AuKNa2O2 (Pnnm), neutral Vac_{K} defect, 24-atom cell, from the pure elements; r2SCAN (remark: doubtful: it includes the strain energy of another functional's geometry); energy of formation: 2.96 eV
Ag (Fm-3m); PET-OMAD-S (machine-learned potential); B0: 112 GPa; vs expt.: bulk modulus 101 GPa
BLiO2(010) (P21/c), 8.7 Å film; LAK; ionisation energy: 6.78 eV
Ru, (001)-oriented film, about 10 Å thick, with Co for the outermost Ru; LDA; net spin moment: 0.49 μB per atom
FeLiO2 (I41/amd); MACE-MPA-0 (machine-learned potential); atomic volume: 9.6 A^3/atom
NiAs-type CrSb(10-10), 10.3 Å film; PBEsol; work function: 4.86 eV
InSSbTe2 (R3m), 2D form, 2 layers; PBEsol+D3; computed bandgap energy: 0.41 eV
H2LiN (P42/ncm), Mn_{Li} defect, 6.25% Mn; PBE+D3(BJ); a-axis length: 3.578 angstrom; cell length c: 8.984 angstrom; average distance from the dopant site to its 8 nearest neighbors: 2.310 angstrom; relative variation of the volume per atom: 3.241 %
In2PAs (Pmn21), (100) surface, 4.3 Å film; WC (remark: doubtful: it includes the strain energy of another functional's geometry); surface energy σ: 0.49 J m⁻²
ZrTiSi2 (Pmn21), (100) surface, 3.7 Å film; LDA; work function: 4.25 eV
CdSe, (110)-oriented film, about 8 Å thick; LDA; work function: 5.22 eV
Mg2Mo3O8 (P63mc); PBEsol (remark: doubtful: the cell's symmetry or starting geometry may have kept it from a lower structure); formation energy: -2.30 eV atom⁻¹
GeLaO7SiY (P1); MACE-MPA-0 (machine-learned potential); formation energy: -3.07 eV atom⁻¹
Al(10-11) (R-3m), 17.5 Å film; PBEsol; surface energy σ: 0.75 J m⁻²; vs expt.: Al (fcc, Fm-3m): mean surface energy 1.1 J/m²
N2TaW(11-20) (P-6m2), 4.3 Å film; PBEsol; surface energy σ: 2.83 J m⁻²
N2SiZn (R3m); PET-OMAD-S (machine-learned potential); atomic volume: 10.5 A^3/atom